At the DFT (r2SCAN) level, Mg2 Rh1 Si2 [C2/m] shows a volume of 16.7 Å³/atom.
According to r²SCAN+rVV10, Ca2 Se4 Sn1 [Cmmm] has a volume of 28.2 Å³/atom.
At the DFT (r2SCAN) level, Ag1 F8 Na2 Sr1 [P-1] shows a volume of 14.0 Å³/atom.
According to r²SCAN+U, Na2CeVO4 [P2/m] has a volume of 12.8 Å³/atom.
At the DFT (r2SCAN) level, Mo3 V4 W1 [Pmmm] shows a volume of 14.3 Å³/atom.
At the r²SCAN+rVV10 level, NiC2N2H4S4 [P2_1/c] shows a volume of 14.1 Å³/atom. Measurements on it find a volume of 14.81 Å³/atom (100 K, diffraction).
At the DFT (r2SCAN) level, As1 Bi2 Rh3 [Cmc2_1] shows a volume of 19.1 Å³/atom.
According to r²SCAN+rVV10, Mn1 Rb1 Te3 U1 [P2_1/m] has a volume of 36.7 Å³/atom.